DFT results

| Compound | Symmetry | Functional | Mean atomic volume [Å^3/atom] | expt. |
|---|---|---|---|---|
| Ca3PCl3 | Cmmm, No. 65 | r2SCAN | 26 | Ca3PCl3 (Pm-3m): volume 26.22 Å³/atom (diffraction) |